C2H2BrN3 (Pbca): theory against experiment

Volume. Calculations give 12.68 Å³/atom with r2SCAN+rVV10. Experiment gives 13.56 Å³/atom (296 K, diffraction).